compound; symmetry; theory; result; experiment
TlCaMnBr6; No. 147; r2SCAN+U+rVV10; "E_hull 63 meV/atom; density 4.55 g/cm^3; ΔHf (incl. SOC) -1.347 eV/atom"; -
BaIn2Te4; No. 125; r2SCAN+rVV10; energy separation ΔE to the next valence band 0.00 eV; -
BaAu11Ga; No. 12; DFT-r2SCAN; "Ba 5p PDOS per atom integrated over occupied states 6.0; centre of gravity of the occupied Ba 5p states with respect to the Fermi energy -13.53 eV; Au 5d PDOS per atom integrated over occupied states 9.8; centre of gravity of the occupied Au 5d states with respect to the Fermi energy -4.39 eV; Ga 4s PDOS per atom integrated over occupied states 1.4; centre of gravity of the occupied Ga 4s states with respect to the Fermi energy -7.10 eV"; -
PrZn2Al2; No. 139; DFT-r2SCAN; "interband part of Im ε(ω) at a photon energy of 3 eV 17; interband part of Im ε(ω) at a photon energy of 5 eV 7.5"; -
Sr2Cu4Ga3Sn; No. 115; DFT-r2SCAN; "electric field gradient Vzz at Sr 1.17 ×10²¹ V/m²; Sr-site field-gradient asymmetry parameter 0.52; size of the Sr NMR quadrupolar coupling CQ 8.62 MHz; max. NQR freq. (Sr) 1.40 MHz; electric field gradient Vzz at Sn -14.5 ×10²¹ V/m²; Sn-site field-gradient asymmetry parameter 0.00"; -
Ba2Au5Ga3; No. 72; DFT-r2SCAN; "average volume of barium atoms by Bader partitioning 25.4 Å3; average volume of gold atoms by Bader partitioning 26.4 Å3; average volume of gallium atoms by Bader partitioning 16.6 Å3"; -
ScInO3; No. 148; DFT-r2SCAN; "m* of holes parallel to the (001) plane 2.5 m_0; hole effective mass along [001] 2.6 m_0"; -
RbAgZrBr6; No. 163; r2SCAN+rVV10; energy separation ΔE to the next valence band 0.00 eV; -
PbCmV2O8; No. 119; DFT-r2SCAN; formation energy -2.52 eV/atom; -
C14H16MnN2O6; No. 14; r2SCAN+rVV10; "Curie temp. 0.23 K; mean-field estimate of the ordering temperature 0.76 K; Weiss temperature θW 0.76 K; spin-wave bandwidth 0.20 meV"; -
Ca2YS3; No. 71; DFT-r2SCAN; "electric field gradient Vzz at Ca -0.31 ×10²¹ V/m²; Ca-site field-gradient asymmetry parameter 0.48; size of the Ca NMR quadrupolar coupling CQ 0.309 MHz; max. NQR freq. (Ca) 0.065 MHz; electric field gradient Vzz at Y 1.99 ×10²¹ V/m²; Y-site field-gradient asymmetry parameter 0.09"; -
nickel chromite; No. 46; r2SCAN+U; "rigidity modulus 64.8 GPa; modulus of elasticity in tension 175 GPa; Poisson's ratio (μ) 0.35; density 5.21 g/cm^3; bulk modulus (K) 189 GPa; universal anisotropic index 0.48"; "NiCr2O4 (I41/amd): bulk modulus = 183 GPa (powder, 300 K, synchrotron XRD in helium-loaded diamond-anvil cell); NiCr2O4 (spinel, Fd-3m): density = 5.27 g/cm³"
La3Cu3Al8; No. 71; DFT-r2SCAN; "ħω_p 2.81 eV; rms Fermi velocity ⟨v_F²⟩^(1/2) 3.73 ×10⁵ m/s; electrical resistivity times electron MFP 25.0 ×10⁻¹⁶ Ω m²; minimum plasma energy ħω_p 2.15 eV; largest principal value of ωp 3.28 eV; figure of merit ρλ along the optimal transport axis 18.2 ×10⁻¹⁶ Ω m²"; -
KCoOsP2; No. 119; DFT-r2SCAN; "interband part of Im ε(ω) at a photon energy of 3 eV 7.5; interband part of Im ε(ω) at a photon energy of 5 eV 4.3"; -
LaFe5; P6/mmm; DFT-r2SCAN; "rigidity modulus 47.8 GPa; modulus of elasticity in tension 124 GPa; Poisson's ratio (μ) 0.30; density 7.25 g/cm^3; bulk modulus (K) 99.3 GPa; universal anisotropic index 0.24"; -
KMgScTe3; No. 11; r2SCAN+rVV10; "average K Bader charge 0.82 e; average Mg Bader charge 1.59 e; average Sc Bader charge 1.71 e; average Te Bader charge -1.37 e"; -